First-principles data

Calculations on the (10-11) surface of CoCu (space group No. 166) (4.3 Å film) with HISS yield a highest spin magnetic moment among all atomic sites of 1.971 Bohr magnetons.
With r2SCAN+rVV10, we obtain for the (010) surface of SrMn2F6 (space group C2/m) (8.1 Å film) (remark: not the ground state) a highest spin magnetic moment among all atomic sites of 4.407 Bohr magnetons.
Calculations on the (010) surface of Ca2CoTeO6 (space group P21/c) (8.4 Å film) with HSE06 yield a highest spin magnetic moment among all atomic sites of 2.889 Bohr magnetons.
With r2SCAN+rVV10, we obtain for the (11-20) surface of CsMnVCl6 (space group No. 149) (9.5 Å film) a highest spin magnetic moment among all atomic sites of 4.567 Bohr magnetons.
Calculations on the (0001) surface of NiGeO3 (space group No. 148) (18.2 Å film) with PBEsol yield a highest spin magnetic moment among all atomic sites of 1.572 Bohr magnetons.
With HLE16, we obtain for Te substituting for Bi in Cs2AuBi (space group Cmcm) (1 in 8) a highest spin magnetic moment among all atomic sites of 0.077 Bohr magnetons.
Calculations on the (001) surface of monoclinic wolframite-type copper tungstate (space group No. 13) (10.0 Å film) with r²SCAN (remark: not the ground state) yield a highest spin magnetic moment among all atomic sites of 0.684 Bohr magnetons.
Calculations on the (110) surface of SrFeO2Cl (space group No. 12) (10.8 Å film) with r²SCAN (remark: not the ground state) yield a highest spin magnetic moment among all atomic sites of 3.914 Bohr magnetons.
Calculations on a neutral missing Ge atom (site 7 of 10) in Ge5Si2 (space group No. 8) (42-atom cell) with DD-r2SCANH yield a highest spin magnetic moment among all atomic sites of 0.184 Bohr magnetons.
With r²SCAN, we obtain for a neutral missing Sn atom in ordered Sn0.125Ge0.125Si0.75 (space group No. 25) (32-atom cell) a highest spin magnetic moment among all atomic sites of 0.014 Bohr magnetons.
With PBEsol+U, we obtain for the (11-20) surface of Ta2VO6 (space group No. 162) (10.3 Å film) a highest spin magnetic moment among all atomic sites of 2.630 Bohr magnetons.
With PBEsol, we obtain for the (110) surface of Y2NiF8 (space group No. 12) (11.0 Å film) a highest spin magnetic moment among all atomic sites of 1.671 Bohr magnetons.
Calculations on molybdenum dioxide (space group No. 225) with LDA yield a highest spin magnetic moment among all atomic sites of 0.000 Bohr magnetons.
Calculations on CoAl2S4 (space group I41/amd) with PBEsol (remark: not the ground state) yield a highest spin magnetic moment among all atomic sites of 2.148 Bohr magnetons.
With r²SCAN, we obtain for ErTlSe2 (space group No. 166) a highest spin magnetic moment among all atomic sites of 2.945 Bohr magnetons.
Calculations on the (001) surface of Cs4RuO4 (space group I4/m) (11.8 Å film) with r²SCAN (remark: not the ground state) yield a highest spin magnetic moment among all atomic sites of 1.176 Bohr magnetons.
With WC, we obtain for Ba5Cr5O14 (space group P-3m1) (remark: not the ground state; doubtful: the moment doesn't fit the electron count, so bands are partly filled on this k-mesh) a highest spin magnetic moment among all atomic sites of 1.854 Bohr magnetons. Measurements on Ba5Cr5O14 (P-3m1) find an ordered moment of 1.4 μB (5-layer polytype, for Cr, 5 K, neutron powder diffraction).
With rVV10, we obtain for a Se dopant on an I site (site 2 of 4) in molybdenum triiodide (space group No. 59) (1 in 24) (remark: doubtful: this method may have relaxed the cell to another structure than the given one) a highest spin magnetic moment among all atomic sites of 1.840 Bohr magnetons.
Calculations on CoC4N2H8O4 (space group C2/m) with SOGGA yield a highest spin magnetic moment among all atomic sites of 2.597 Bohr magnetons.
Calculations on a Nb dopant on a Si site in beta-silicon nitride (1 in 18) with r²SCAN (remark: doubtful: differences from other cells or methods may come from unequal k-meshes, smearings or other settings) yield a highest spin magnetic moment among all atomic sites of 0.459 Bohr magnetons.
Calculations on the (001) surface of holmium dodecaboride (space group No. 225) (3.7 Å film) with PBEsol yield a highest spin magnetic moment among all atomic sites of 3.624 Bohr magnetons.
Calculations on Rb3CrH6 (space group No. 225) with r2SCAN+SOC yield a highest spin magnetic moment among all atomic sites of 3.007 Bohr magnetons and a maximum absolute local orbital moment of 0.016 Bohr magnetons.
With PBEsol, we obtain for BaOsTeO6 (space group No. 149) a highest spin magnetic moment among all atomic sites of 1.515 Bohr magnetons.
With r²SCAN, we obtain for a sheet of FePd2O6 (space group P-31m) (1 layer) a highest spin magnetic moment among all atomic sites of 3.434 Bohr magnetons.
With r²SCAN, we obtain for Sc2V2AsP3O16 (space group Cm) a highest spin magnetic moment among all atomic sites of 1.865 Bohr magnetons and a ΔE_mix vs. C2/m ScVP2O8 and C2/m ScVAs2O8 of 5.741 meV per atom.
Calculations on Li2CrO2F (space group P-3m1) with WC (remark: not the ground state) yield a highest spin magnetic moment among all atomic sites of 2.385 Bohr magnetons.
Calculations on a Sb dopant on a Te site (6-fold site) in Te4O9 (space group No. 148) (1 in 8) with r2SCAN+D3(BJ) yield a highest spin magnetic moment among all atomic sites of 0.063 Bohr magnetons.
With HSEsol, we obtain for the (010) surface of ZnVO3 (space group No. 63) (10.2 Å film) a highest spin magnetic moment among all atomic sites of 0.787 Bohr magnetons.
Calculations on CuAsF5 (space group No. 15) with r2SCAN+D3(BJ) (remark: not the ground state) yield a highest spin magnetic moment among all atomic sites of 0.788 Bohr magnetons.
Calculations on CrBO4 (space group No. 82) with N12 yield a highest spin magnetic moment among all atomic sites of 0.912 Bohr magnetons.
Calculations on the (0001) surface of rhombohedral neodymium oxyfluoride (space group No. 166) (13.0 Å film) with r²SCAN (remark: doubtful: the cell isn't fully relaxed) yield a highest spin magnetic moment among all atomic sites of 2.918 Bohr magnetons.
With LDA, we obtain for MnGe4Se5 (space group I4) a highest spin magnetic moment among all atomic sites of 4.083 Bohr magnetons.